α-Si3N4 (space group P31c), +1.5% biaxial strain in the (0001) plane, other dimensions held
functional: GFN1-xTB (tight binding)
computed E_gap: 4.91 eV
experiment: unstrained Si3N4 (P31c): optical gap = 5.6 eV (powder, diffuse reflectance edge)

ordered In0.25Ga0.5Al0.25Sb (space group Pmm2), -1.5% equibiaxial strain in (100)
functional: HSE06@PBE
computed E_gap: 0.85 eV